Simulation summary

When ZnGa₂GeN₄ [I-4, #82] is calculated with DFT-r2SCAN, the theoretical lowest direct bandgap is 1.96 eV. Measurements on ZnGa2GeN4 (alloy, P63mc) find a band gap of 3.02 eV. When BeSiO₃ [R-3c, #167] is calculated with DFT-HSE06, the theoretical lowest direct bandgap is 8.25 eV, the density is 3.91 g/cm3 and the ΔE vs. competing phases is 282 meV/atom. When InSbTe₃ [R3m, #160] is calculated with DFT-r2SCAN, the theoretical lowest direct bandgap is 1.15 eV. When LiCoO2 [Fd-3m] is calculated with DFT-r2SCAN, the theoretical lowest direct bandgap is 1.96 eV. We ran r²SCANh on mercury(II) metavanadate (HgV₂O₆) [C2/m, #12] and found that its theoretical lowest direct bandgap is 3.75 eV, its density is 5.41 g/cm3 and its ΔE vs. competing phases is -18 meV/atom. When Ba2SrC4N2 [P21/c] is calculated with DFT-HSE06, the theoretical lowest direct bandgap is 3.18 eV. We ran DFT-HSE06 on ordered Cs₂Hg₀.₅Cd₀.₅Sn [Pmma, #51] and found that its theoretical lowest direct bandgap is 0.62 eV. We ran DFT-HSE06 on Cu₂CdSiS₄ [P-42m, #111] and found that its theoretical lowest direct bandgap is 2.38 eV, its density is 4.20 g/cm3 and its ΔE vs. competing phases is 43 meV/atom. Experiment gives Cu2CdSiS4 (orthorhombic, Pmn21) a band gap of 2.45 eV and a density of 4.27 g/cm³ (X-ray density). When Bi₂GeO₅ [Cmc2₁, #36] is calculated with DFT-HSE06, the theoretical lowest direct bandgap is 3.87 eV, the density is 7.96 g/cm3 and the ΔE vs. competing phases is 20 meV/atom. When Bi2GeO5 (orthorhombic, Cmc21) is measured, the optical gap is 3.35 eV (powder, nanostructure, from absorption edge near 370 nm, nanosheet microflowers, UV-vis diffuse reflectance). When BaSrZr2SeS5 [Pmc21] is calculated with r²SCANh, the theoretical lowest direct bandgap is 1.88 eV and the density is 4.30 g/cm3. We ran DFT-HSE06 on anhydrous sodium tetraborate (Na₂B₄O₇) [I4₁cd, #110] and found that its theoretical lowest direct bandgap is 7.58 eV. We ran HSE06+D3 on LiHg₂GaS₄ [I-42m, #121] and found that its theoretical lowest direct bandgap is 2.09 eV, its theoretical band gap including spin-orbit coupling is 2.08 eV, its density is 5.75 g/cm3 and its ΔE vs. competing phases is 8 meV/atom. When LiAl₂PN₄ [Pmn2₁, #31] is calculated with DFT-HSE06, the theoretical lowest direct bandgap is 6.14 eV, the density is 3.12 g/cm3 and the ΔE vs. competing phases is -22 meV/atom. When InS [P63mc] is calculated with DFT-HSE06, the theoretical lowest direct bandgap is 1.57 eV and the theoretical band gap including spin-orbit coupling is 1.57 eV. In the lab, InS (Pnnm) shows a smallest direct gap of 2.45 eV (single crystal, 290 K, electroreflectance). In the lab, InS (orthorhombic, Pnnm) shows a band gap of 1.9 eV. When CdSb₂ [P4₁2₁2, #92] is calculated with r²SCANh, the theoretical lowest direct bandgap is 1.27 eV, the theoretical band gap including spin-orbit coupling is 1.20 eV, the density is 5.51 g/cm3 and the ΔE vs. competing phases is -11 meV/atom. We ran DFT-r2SCAN on Li2Ba4SrGa2P4H2S2 [Imm2] and found that its theoretical lowest direct bandgap is 1.10 eV. We ran DFT-HSE06 on ordered Cd₀.₇₅Zn₀.₂₅Te [P-43m, #215] and found that its theoretical lowest direct bandgap is 1.71 eV. We ran DFT-HSE06 on CaGd₂BeAl₂Si₂O₁₂ [I4₁/acd, #142] and found that its theoretical lowest direct bandgap is 5.35 eV and its theoretical band gap including spin-orbit coupling is 5.31 eV. We ran DFT-HSE06 on BiNb₃SbTe₅ [Fmm2, #42] and found that its theoretical lowest direct bandgap is 1.21 eV. When InSb3O6 [P21] is calculated with r²SCAN+rVV10, the theoretical lowest direct bandgap is 2.29 eV. We ran DFT-HSE06 on AgHg₂AlTe₄ [I-42m, #121] and found that its theoretical lowest direct bandgap is 0.97 eV. When KNaScInO₄ [R3m, #160] is calculated with DFT-HSE06, the theoretical lowest direct bandgap is 4.24 eV. We ran DFT-HSE06 on Ba₄Y₃AgAl₄O₁₅ [Cmc2₁, #36] and found that its theoretical lowest direct bandgap is 4.11 eV. We ran DFT-HSE06 on CdGe4Si4S [R3m] and found that its theoretical lowest direct bandgap is 1.29 eV.